We ran HSE06 hybrid DFT on the (010) surface of YTaN2O (Pmc21) (12.2 Å film) and found that its computed E$_{gap}$ is 3.2 eV. When bulk YTaN2O (alloy, Pnma) is measured, the band gap is 2.1 eV (diffuse reflectance).
When the (010) surface plane of RbBeCl$_{3}$ (No. 36) (film 20.6 angstroms in thickness) is calculated with HSE06 hybrid DFT, the computed E$_{gap}$ is 6.4 eV.
When the (100) surface plane of BaCu$_{2}$P$_{2}$ (No. 129) (film 8.5 angstroms in thickness) is calculated with vdW-DF-cx, the computed E$_{gap}$ is 0.0 eV.
When an atomically thin sheet of Sn$_{2}$Ge$_{2}$S$_{3}$Se$_{5}$ (No. 6) (3 layers thick) is calculated with r2SCAN+D3(BJ), the computed E$_{gap}$ is 0.6 eV.
When Hf$_{2}$TiMoN$_{2}$ (No. 38) is calculated with HISS, the computed E$_{gap}$ is 0.0 eV.
We ran HSE06 hybrid DFT on Co3Zn (P4/mmm) and found that its computed E$_{gap}$ is 0.0 eV.
We ran r2SCAN meta-GGA on a (010) slab of Mn$_{2}$Rh$_{3}$Ge (thickness ≈ 13 Å, indices referred to the ordered cell, Cr substituted for the outermost Mn) and found that its computed E$_{gap}$ is 0.0 eV.
We ran DFT-LDA on a (11-20) slab of MgIr$_{2}$Zn$_{6}$ (thickness ≈ 7 Å, indexed as {10-10} in the underlying hexagonal cell) and found that its computed E$_{gap}$ is 0.0 eV.